Calculated properties

Formula  Symmetry  System  Theory  Remark  Result  experimental value
BaTa2O6 (barium metatantalate)  No. 225  (100)-oriented surface  DFT (r2SCAN)  -  surface energy 1.1 J/m²  -
SnS  I-4  -  r²SCAN+rVV10  -  volume 28 Å³ per atom  SnS (Pnma): volume 24.31 Å³/atom (diffraction)
CaGdLuO4  No. 62  -  DFT (r2SCAN)  -  density 7.67 g/cm³; energy above competing phases 40 meV/atom; cohesive energy 6.70 eV/atom  -
LiMg2Te2I  No. 36  -  r²SCAN+rVV10  -  formation energy -1.1 eV per atom  -
CuRh2Te4  No. 12  -  DFT (PBEsol)  -  bulk modulus 84 GPa  -
alpha-Na3PO4  P-421c  -  DFT (r2SCAN)  -  volume 13 Å³ per atom  -
Ba5Ta2O10  No. 5  -  DFT (r2SCAN)  -  volume 16 Å³ per atom  -
KSc12Te15  P-62m  -  r²SCAN+rVV10  -  shear modulus 17 GPa; Young's modulus 42 GPa  -
Zr5CuSn3  P63/mcm  -  DFT (r2SCAN)  -  formation energy -0.6 eV per atom  -
3R-copper aluminum oxide  -  -  DFT (r2SCAN)  -  density 5.14 g/cm³; energy above competing phases -27 meV/atom; cohesive energy 5.58 eV/atom  density 5.104 g/cm³ (rhombohedral, X-ray)
Li2NbO3 (105)  No. 71  -  DFT (r2SCAN)  -  surface energy 0.9 J/m²  -
Cd5Zn(OH)S5Cl  No. 11  -  HSE06+D3  -  formation energy -0.9 eV per atom  -
BaMg3Ga2Ge2O10Cl2  No. 2  -  a search for surface states (r²SCAN)  -  calculated reach of empty surface states into the gap 0.07 eV; calculated reach of filled surface states into the gap 0.02 eV; calculated part of the gap that surface states fill 0.09 eV  -
Cu2ScGaO4  No. 15  N dopant on an O site  r²SCAN, against HSE06's band edges  -  defect's acceptor level, above the valence-band top 0.58 eV; defect's deepest level, from the nearer band edge 0.58 eV; peak energy of the acceptor's emission 2.13 eV; defect's classical barrier to capture 2.48 eV  -
K2Ti4O9 (potassium tetratitanate)  No. 165  -  DFT (r2SCAN)  -  volume 13 Å³ per atom  -
Sb5Se5S2  No. 12  -  r²SCAN+rVV10  with most of the surface rearranged  elongation of the equilibrium shape 1.11; flatness of the equilibrium shape 1.08; mean surface energy of the equilibrium shape 0.23 J/m²; formation energy of a 5 nm particle -0.152 eV per atom  -
Co8OsO4(SO4)7  No. 6  -  hybrid DFT (HSE06)  the magnetic order is undecided  magnetic moment 0.2 μB per atom  -
H8Si9C4O15F6  P1  -  DFT (r2SCAN)  -  bulk modulus 11 GPa  -
cubic barium calcium tungstate  -  -  DFT (r2SCAN)  -  density 6.65 g/cm³; energy above competing phases -67 meV/atom; cohesive energy 6.19 eV/atom  -
A-type dysprosium oxide  -  -  DFT (r2SCAN)  -  elongation of the equilibrium shape 1; flatness of the equilibrium shape 1.16; share of the equilibrium shape on its main form of face 62 %; mean surface energy of the equilibrium shape 1.10 J/m²; formation energy of a 5 nm particle -3.743 eV per atom; sphericity of the equilibrium shape 0.90  -
Be2GaPN4  No. 7  -  hybrid DFT (HSE06)  -  complexity factor of the electrons in HSE06 3.1; electron mass in HSE06, in the lightest direction 0.46 mₑ; electron mass in HSE06, in the heaviest direction 0.92 mₑ; least vertical distance from the electrons' band to the next, near its edge, in HSE06 0.05 eV; assured complexity factor of the electrons in HSE06 2.1; assured density-of-states mass of the electrons in HSE06 0.97 mₑ  -
La2O2Se (lanthanum oxyselenide)  No. 164  -  hybrid DFT (HSE06)  -  calculated least direct gap 3.62 eV; calculated band gap with spin-orbit coupling 3.24 eV  -
MgMoN2  No. 194  -  r²SCAN+rVV10  -  formation energy -1.1 eV per atom  -
LiCa2AlSi2 (001)  No. 26  -  DFT (r2SCAN)  -  surface energy 1.0 J/m²  -